Computed values

With DFT (r2SCAN), we obtain for orthorhombic As2NbO10Ta (space group No. 38) (cell parameters taken from TaNbV2O10) (remark: without LO-TO splitting) a maximum zone-center phonon frequency (no LO-TO splitting) of 973 cm^-1.
With rVV10, we obtain for HfTiSe2Te2 (space group Pm) a heat of formation of -0.93 eV atom⁻¹.
Calculations on trigonal H6Li2O6Pt (space group No. 147) (under biaxial strain of -1.5% in the (0001) plane) with rVV10 yield a minimum optical phonon frequency ω_min at the Γ point (imaginary modes negative) of 166.2 cm^-1.
With hybrid DFT (HSE06), we obtain for rhombohedral ordered Sn0.1Ge0.3Si0.6 (space group No. 160) (under biaxial strain of -1.2% in the (0001) plane) an atomic volume of 21.8 Å³/atom.
Calculations on tetragonal CeIrSi3 (space group No. 107) with DFT-PBEsol yield a minimum optical phonon frequency ω_min at the Γ point (imaginary modes negative) of 106.0 cm^-1.
With SG4, we obtain for monoclinic GeSc6Se3Si2 (space group No. 12) a density of electronic states g(E) within roughly 0.4 eV on either side of the Fermi level of 0.309 states/eV per atom and an energy of mixing ΔE_mix (reference states: Sc2GeSe and Sc2SiSe, both in space group R-3m) of -0.036 meV atom⁻¹.
Calculations on MoO3 (space group P-421m) with hybrid DFT (HSE06) yield an atomic volume of 14.1 Å³/atom. As measured, MoO3 (Pnma) has a volume of 12.69 Å³/atom (diffraction).
Calculations on tetragonal Ba2CaSb2Sc (space group No. 115) with DFT (r2SCAN) yield an atomic volume of 35.2 Å³/atom.